Q: What does SevenNet-0 (machine-learned potential) give for TaW4Mo4 (I4/mmm)?
A: The bulk modulus K is 258 GPa.

Task: estimate the Stillinger-Weber (force field) result for Zn3Hg3S4Te2 (P3m1).
Answer: volume per atom 24.8 Å³/atom

Task: estimate the rVV10 result for C9H4Cl3IO (P-1) (remark: doubtful).
Answer: conduction-band effective mass 2.28 mₑ

Q: What does r2SCAN-L give for BaMoO4 (I41/amd)?
A: The volume per atom is 19.0 Å³/atom.
Experiment gives BaMoO4 (I41/a) a volume of 16.67 Å³/atom (298 K, diffraction).

Q: What does HSE12s give for Cu4CdSnS6 (P2/m)?
A: The density of states within about 0.4 eV of the Fermi energy is 0.250 states/eV per atom.

Task: estimate the HSE06+D3(BJ) result for V3O4Se2 (P3m1) (remark: doubtful).
Answer: E_form -1.49 eV per atom

Task: estimate the HSE06 hybrid DFT result for Hf3AuN (Pm-3m).
Answer: calculated bandgap 0.00 eV

Task: estimate the DFT (PBEsol) result for BaPbSn2O6 (R32).
Answer: calculated bandgap 1.44 eV

Q: What does HISS give for C18H10Cl2 (P-1)?
A: The calculated bandgap is 1.93 eV.

Task: estimate the SCAN+rVV10 result for MgCN2 (R-3m).
Answer: conduction-band effective mass 0.92 mₑ

Task: estimate the DFT (PBEsol) result for Zr5NbC2As2 (Amm2) (using the Ti5NbC2As2 cell parameters).
Answer: calculated bandgap 0.00 eV

Task: estimate the HISS result for Hf2NbNi4Ge4 (Immm).
Answer: volume per atom 14.2 Å³/atom

Task: estimate the r2SCAN meta-GGA result for Mg4Bi2O (I4/mmm) (remark: doubtful: the gap is so narrow that the bands may be inverted).
Answer: m_h* (harmonic average over directions) 0.277 mₑ

Q: What does PBEsol+D3(BJ) give for Zn2PbTe4 (I-42m)?
A: The density of states within about 0.2 eV of the Fermi energy is 0.261 states/eV per atom.

Task: estimate the HSE06 hybrid DFT result for Ga7AlAs2Sb6 (Pm) (+2.4% biaxial strain in the (001) plane).
Answer: calculated bandgap 0.19 eV

Task: estimate the DFT-LDA result for TiMo3Se5Te3 (Cm) (+1.5% isotropic strain within the (100) plane).
Answer: density of states within about 0.4 eV of the Fermi energy 0.414 states/eV per atom

Task: estimate the DFT-LDA result for ordered Cd0.2Zn0.8O (Immm) ([010] axis strained uniaxially by +4.5%).
Answer: elastic strain energy 11.07 meV atom⁻¹ and uniaxial normal stress (compression negative) 7.401 GPa

Task: estimate the r2SCAN meta-GGA result for Ru2NiAl3 (P4/mmm) ([001] axis strained uniaxially by -1.6%).
Answer: density of states within about 0.2 eV of the Fermi energy 0.542 states/eV per atom, elastic strain energy 2.951 meV atom⁻¹ and uniaxial normal stress (compression negative) -4.446 GPa

Task: estimate the HSE12s result for NaAc2FeSe6 (Fm-3m).
Answer: magnetic moment 0.36 Bohr magnetons per atom

Q: What does mBEEF give for HfMoSn2Se8 (C2/m)?
A: The density of states within about 0.4 eV of the Fermi energy is 0.372 states/eV per atom, the spin polarization around the Fermi energy is 42.84 % and the maximum local spin moment is 1.842 μB.

Task: estimate the rev-vdW-DF2 result for Fe3C2 (Cmcm).
Answer: density of states within about 0.2 eV of the Fermi energy 0.664 states/eV per atom, spin polarization around the Fermi energy -53.11 % and maximum local spin moment 1.632 μB

Task: estimate the PBEsol+DMFT result for FePt3Pd12 (P4/mmm) (at 2.5 GPa).
Answer: largest persistent d-electron local moment in the paramagnet 3.087 μB and highest instantaneous on-site magnetic moment of the d electrons 3.194 μB

Task: estimate the r2SCAN meta-GGA result for Al2Ge2O7 (C2/c).
Answer: m_h* (harmonic average over directions) 4.696 mₑ

Q: What does WC give for Rb2GeBr4 (I4/mmm) (remark: without LO-TO splitting)?
A: The ω_max(Γ) is 132 cm-1.

Task: estimate the r2SCAN meta-GGA result for SnGe5SeTe5 (Cm).
Answer: smallest first-neighbour distance of tin 2.820 Å and maximum distance from Sn to its first-shell neighbors 3.380 Å

Q: What does DFT (PBEsol) give for BaMn2Al2 (I4/mmm) (using the BaMn2Sn2 cell parameters)?
A: The magnetic moment is 0.00 Bohr magnetons per atom.

Q: What does HISS give for Ti2Fe2Rh2GaAl (P-4m2) ([100]–[001] shear strain: +2.25%)?
A: The calculated bandgap is 1.48 eV.

Q: What does WC give for Sc4GeTe3 (Pm-3m)?
A: The volume per atom is 23.8 Å³/atom.

Task: estimate the RPA@r2SCAN result for Sc2ZrTaN4 (P2/m).
Answer: E_form -1.79 eV per atom

Task: estimate the HSE06 hybrid DFT result for MgZnSSe (R3m).
Answer: calculated bandgap 2.73 eV

Q: What does MACE-MPA-0 (machine-learned potential) give for LiCd2GaTe4 (I-4)?
A: The E_form is -0.57 eV per atom.

Q: What does DFT-LDA give for CsScTe2 (P63/mmc) (on the lattice of RbScTe2)?
A: The calculated bandgap is 0.65 eV.